First-principles data

| compound | space group | system | functional | volume per atom [Å³ per atom] | measured |
|---|---|---|---|---|---|
| Cu2Ge2SSe3 | I4/mmm | under 4 GPa | PET-OMat-S (machine-learned potential) | 17.9 | - |
| cubic NO2 | - | - | PBEsol+D3(BJ) | 13.4 | volume = 12.94 Å³/atom (100 K, diffraction) |
| C4H7BrClNS2 | Cc | at 0.5 GPa | rVV10 | 12.5 | - |
| Cs2AgCuTe2 | P-6m2 | - | r²SCAN50 | 35.6 | - |
| VNi3Se4 | P-43m | - | r2SCAN | 19.7 | - |
| Sc3ZrAu2 | P4/mmm | - | HSE06 | 21.0 | - |
| D024 TiPt3 | - | (10-10) in-plane biaxial strain of +0.5% | PET-OMAD-S (machine-learned potential) | 14.9 | unstrained TiPt3 (P-3m1): volume = 14.61 Å³/atom (diffraction) |
| Sb4Te2S | R-3m | - | r²SCAN+D3(BJ)-ATM | 30.6 | - |
| Pd3Te8 | R-3 | under 8 GPa | MACE-MPA-0 (machine-learned potential) | 23.3 | - |
| Nb4Mn | I4/m | - | r²SCAN+rVV10 | 16.4 | - |
| Ag4Cd2SiGeS8 | Pm | (001) in-plane biaxial strain of -2% | r2SCAN | 22.2 | - |
| TaRu8 | I4/mmm | - | r2SCAN | 14.1 | - |
| Y3AlO6 | R3 | under 9 GPa | PBEsol | 11.8 | - |
| GeSn8C | R3m | under 0.5 GPa | GFN1-xTB (tight binding) | 27.8 | - |
| SnSSe | P63mc | - | rev-vdW-DF2 | 24.5 | - |
| rhombohedral Al4C3 | R-3m | - | PET-OMAD-S (machine-learned potential) | 11.5 | volume = 11.42 Å³/atom (diffraction) |
| Sc2MnC2 | C2/m | - | r2SCAN | 13.2 | - |
| antiperovskite Co4N | - | +1% [001] uniaxial strain | SevenNet-l3i5 (machine-learned potential) | 10.4 | - |
| CdHg3Zn4Se8 | P3m1 | - | r²SCAN+rVV10 | 25.5 | - |
| CH8AsN3O4 | P21/c | under 2 GPa | r²SCAN+D3(BJ)-ATM | 8.4 | CH8AsN3O4 (P21/c) at ambient pressure: volume = 9.58 Å³/atom (295 K, diffraction) |
| Mo2Ir3 | P3m1 | at 12 GPa | PBEsol | 14.1 | - |
| Ge3Sn4 | P-3m1 | - | MACE-MPA-0 (machine-learned potential) | 25.4 | - |
| ZrPt2Se6 | P-31m | - | rev-vdW-DF2 | 24.0 | - |
| HgGeBi2 | I-42d | -0.8% [110] uniaxial strain | r2SCAN | 35.0 | - |